| Crystal | Symmetry | Case | Theory | Remark | Result | observed |
|---|---|---|---|---|---|---|
| FeSi2 | Fm-3m | -0.5% biaxial strain in the (111) plane | LDA | - | atomic volume 12 Å^3/atom | unstrained FeSi2 (P4/mmm): volume 12.88 Å³/atom (diffraction) |
| NaInTiF6 | P312 | - | PBEsol | - | static dielectric constant ε0 14 | - |
| Cd3HgSb4As2P2 | Cm | - | rSCAN | doubtful: it includes the strain energy of another functional's geometry | mixing energy relative to Cd3HgSb4As4 and Cd3HgSb4P4 in the R3m structure 3.944 meV/atom | - |
| VReS3Te | P3m1 | on the lattice of MoReS3Te | rVV10 | - | lowest Γ-point phonon frequency excluding acoustic modes (imaginary reported as negative) 23.10 1/cm | - |